Computed values

Ba2MnCu3Sb4 in P-4m2
functional: DFT (PBE)
net magnetic moment μ: 0.38 μ_B/atom

FeF₃ in Pmmm
functional: r²SCAN+U
heat of formation: -2.62 eV atom⁻¹
measured: FeF3 (D0_12, R-3c): formation enthalpy -1041.8 kJ/mol (298 K)

CsCdSb in P6̄m2
functional: r²SCAN+rVV10
average volume per atom: 39.7 Å³/atom

BaAg₆O₈ in Fm3̄m
functional: r2SCAN meta-GGA
average volume per atom: 17.3 Å³/atom

Tl₂PbTe₂ in R3̄m
functional: HSE06 hybrid DFT
calculated min. direct gap: 0.93 eV

PaCoGe in F4̄3m
functional: Slack's formula on r²SCAN's elastic constants
lattice thermal conductivity estimated with the Slack equation at 300 K: 9.6 W m⁻¹ K⁻¹

AgBaLaTe₃ in Cmcm
functional: r²SCAN+rVV10
calculated band gap: 1.29 eV

CBr₄ in I4̄2m
functional: r²SCAN+rVV10
average volume per atom: 29.1 Å³/atom
measured: CBr4 (C2/c): volume 31.88 Å³/atom (diffraction)

La₃U₂Pt₂In₄ in Pbam
functional: r2SCAN meta-GGA
mass per unit volume: 9.81 g/cm³
energy above the lowest-energy combination of other phases: 60 meV atom⁻¹
E_coh per atom: 4.70 eV atom⁻¹
DOS at the Fermi level: 0.72 per eV per atom

W₄Si₈N₁₆Se₃ in P1
functional: r²SCAN+rVV10
shear modulus μ: 42 GPa

double perovskite Ba₂EuSbO₆
functional: r2SCAN meta-GGA
mass per unit volume: 6.93 g/cm³
energy above the lowest-energy combination of other phases: -108 meV atom⁻¹
E_coh per atom: 5.33 eV atom⁻¹
measured: density 6.996 g/cm³

Y₅Mg₂H₈ in I4/mmm
functional: r2SCAN meta-GGA
average volume per atom: 14.7 Å³/atom

LiNiO2 in C2/m, double counting: following, kelvin: 600
functional: PBEsol+DMFT at 600 K, paramagnetic
gap in the paramagnetic DMFT spectral function: 0.0 eV
DMFT mass renormalization: 3.6
γ per formula unit (DMFT): 30.9 mJ/(mol K²)
max. long-lived local moment mz (DMFT, PM phase): 1.1 μB
largest DMFT instantaneous on-site magnetic moment (z component): 1.43 μB
measured: LiNiO2 (R-3m): band gap 0.4 eV (powder)

Li₃NiAs₂ in Pn3̄m
functional: DFT (PBE)
calculated band gap: 0.00 eV

BaSiN₂ in Cmce
functional: r2SCAN meta-GGA
shear modulus μ: 41 GPa
Young's modulus: 108 GPa

LiCaBi in P4/nmm
functional: HSE06 with spin-orbit coupling
HSE06 direct–fundamental gap difference including SOC: 0.06 eV
Eg(HSE06) − Eg(HSE06+SOC): 0.64 eV

RbMnCl₃ in Pm3̄m
functional: r²SCAN+U+rVV10 fit to orders, mean field
T_N^MF (total-energy mapping): 150 K

RbHgCl₃ in P4/mmm
functional: r²SCAN+rVV10
mass per unit volume: 4.73 g/cm³
energy above the lowest-energy combination of other phases: 7 meV atom⁻¹
E_coh per atom: 2.57 eV atom⁻¹

Ho5O5BrCl4 in P4/ncc
functional: r²SCAN+rVV10
average volume per atom: 19.6 Å³/atom

LiMn₂Fe₄S₈ in P4̄2m
functional: r2SCAN meta-GGA
average volume per atom: 20.4 Å³/atom

MnNi4Sn in F-43m
functional: the learned potential PET-OMATPES, at its own relaxed structure and not DFT's
MLIP-relaxed volume: 12.62 Å³/atom
formation energy ΔEf with structures relaxed and evaluated by a machine-learned interatomic potential: -0.150 eV atom⁻¹
MLIP energy above competing phases (MLIP-relaxed structures): 81 meV atom⁻¹

HoAg2In in Fm-3m
functional: r2SCAN meta-GGA
average volume per atom: 20.7 Å³/atom
measured: volume 20.47 Å³/atom (diffraction)

YbZnPb in P6₃mc
functional: r2SCAN meta-GGA
average volume per atom: 24.1 Å³/atom

N₃S₄Cl in Fmm2
functional: rev-vdW-DF2
mass per unit volume: 2.08 g/cm³